Task: estimate the GGA-PBEsol result for AlBNP (R3m).
Answer: volume 11.2 Å³/atom

Q: What does revPBE give for Mg2CdZnSe4 (Pm) (+2% uniaxial strain along [100])?
A: The volume is 27.8 Å³/atom.

Task: estimate the GGA-PBEsol result for zincblende aluminum arsenide (F$\bar{4}$3m) (under an applied pressure of 2 GPa).
Answer: volume 22.3 Å³/atom
In experiments on AlAs (F-43m) at ambient pressure, the volume is 22.67 Å³/atom (diffraction).

Q: What does GGA-PBE give for Hf$_{3}$ZrC$_{2}$N$_{2}$ (C2/m) ((001)-plane biaxial strain: -2.4%)?
A: The volume is 11.8 Å³/atom.

Q: What does vdW-DF-C09 give for GeSiO$_{4}$ (Cmmm) (ε_[100] = +1.5%, uniaxial)?
A: The volume is 8.9 Å³/atom.

Q: What does PBE+D2 give for SrTiN$_{2}$ (P4/nmm)?
A: The volume is 14.3 Å³/atom.

Q: What does PET-OMat-S (machine-learned potential) give for Hf$_{2}$ZrTi$_{2}$N$_{5}$ (Cm) ((010)-plane biaxial strain: -1.2%)?
A: The volume is 10.9 Å³/atom.

Task: estimate the rVV10 result for silver nitrite (Imm2) (ε_[100] = -1.2%, uniaxial).
Answer: volume 13.6 Å³/atom
Experimentally, unstrained AgNO2 (Imm2) has a volume of 14.10 Å³/atom (diffraction).

Q: What does GGA-PBEsol give for Si$_{5}$C$_{7}$ (Cm) ((010)-plane biaxial strain: -1%)?
A: The volume is 10.2 Å³/atom.

Task: estimate the DFT-LDA result for CuPt-ordered GaAlAs$_{2}$.
Answer: volume 22.3 Å³/atom

Task: estimate the GGA-PBEsol result for CaCr2O4 (Imma).
Answer: volume 10.8 Å³/atom
Measurements on CaCr2O4 (Pmmn) find a volume of 11.79 Å³/atom (diffraction).

Q: What does SCAN give for wurtzite CdSe (P63mc)?
A: The volume is 28.7 Å³/atom.
In experiments on it, the volume is 28.05 Å³/atom (diffraction).